{"formula": "As2BaLaNi2 (11-20)", "sg": "P-3m1", "case": "t_film = 4.1 Å", "xc": "GGA-PBEsol", "calculated band gap [eV]": 0.0}
{"formula": "CsHNaP (11-20)", "sg": "P3m1", "case": "t_film = 10.2 Å", "xc": "HSE", "calculated band gap [eV]": 1.5}
{"formula": "Pb2CdSn2S5", "sg": "R-3m", "case": "(11-20) surface, 8.1 Å film", "xc": "GGA-PBEsol", "calculated band gap [eV]": 1.0}
{"formula": "MoNb4Ta4 (110)", "sg": "I4/mmm", "case": "t_film = 13.8 Å", "xc": "r²SCAN+SOC", "calculated band gap [eV]": 0.0}
{"formula": "Fe5NiPd3Pt", "sg": "P4mm", "xc": "HSE03", "calculated band gap [eV]": 0.0}
{"formula": "Hf3S8Te2Zr2", "sg": "Cm", "case": "two-dimensional (2D) nanosheet, number of layers: 1", "xc": "optPBE-vdW", "remark": "doubtful: the gap is so narrow that the bands may be crossed or inverted", "calculated band gap [eV]": 0.1}
{"formula": "CuAuBi2Te6", "sg": "Cm", "xc": "TASK", "calculated band gap [eV]": 0.6}
{"formula": "baddeleyite O2Ti (010)", "case": "t_film = 9.7 Å", "xc": "HSE", "calculated band gap [eV]": 3.2, "lab value": "bulk O2Ti (phase not stated): band gap = 3.05 eV (at T above 800 K)"}
{"formula": "Al2C", "sg": "P-3m1", "xc": "MVS", "calculated band gap [eV]": 0.0}
{"formula": "Al3Sr2Zn (010)", "sg": "Cm", "case": "t_film = 9.4 Å", "xc": "GGA-PBEsol", "calculated band gap [eV]": 0.0}
{"formula": "F6Pb2Sr (001)", "sg": "Immm", "case": "t_film = 12.4 Å", "xc": "r²SCAN", "calculated band gap [eV]": 4.6}
{"formula": "GaInN3Y", "sg": "P2_1", "xc": "HSEsol", "calculated band gap [eV]": 2.7}
{"formula": "Cd2Hg2ZnSe3S2", "sg": "Cm", "xc": "HSE", "calculated band gap [eV]": 1.0}
{"formula": "Al8As3P5", "sg": "Pm", "xc": "LC-ωPBE", "calculated band gap [eV]": 6.3}
{"formula": "FePtPdNi", "sg": "R3m", "case": "(11-20) surface, 6.7 Å film", "xc": "HSE", "calculated band gap [eV]": 0.0}
{"formula": "La4YSe5", "sg": "I4/m", "case": "(001) surface, 9.0 Å film", "xc": "HSE", "calculated band gap [eV]": 0.0}
{"formula": "AuCsS (010)", "sg": "Cmcm", "case": "t_film = 8.4 Å", "xc": "HISS", "calculated band gap [eV]": 2.9}
{"formula": "GeLa (100)", "sg": "Cmcm", "case": "t_film = 11.3 Å", "xc": "HSE", "calculated band gap [eV]": 0.0, "lab value": "bulk GeLa (Pnma): band gap = 0 eV (a metal, no gap)"}
{"formula": "NiPtScSn (110)", "sg": "F-43m", "case": "t_film = 9.0 Å", "xc": "HSE", "calculated band gap [eV]": 0.0}
{"formula": "C4HfSiZr2 (11-20)", "sg": "P3m1", "case": "t_film = 3.4 Å", "xc": "HSE", "calculated band gap [eV]": 1.7}
{"formula": "Co2FePt", "case": "(100)-oriented film, ca. 7 Å thick, outermost iron exchanged for manganese", "xc": "HSE", "calculated band gap [eV]": 0.0}
{"formula": "Ba4Ca4CdZn3", "sg": "Cm", "xc": "GGA-PBEsol", "calculated band gap [eV]": 0.0}
{"formula": "Pb2SnS2Te", "sg": "P-3m1", "case": "(10-10) surface, 11.1 Å film", "xc": "HSE", "remark": "doubtful: the cell's symmetry or starting geometry may have kept it from a lower structure", "calculated band gap [eV]": 1.3}
{"formula": "Ga2Mg3Pd3 (010)", "sg": "Cmcm", "case": "t_film = 9.9 Å", "xc": "HSE", "calculated band gap [eV]": 0.0}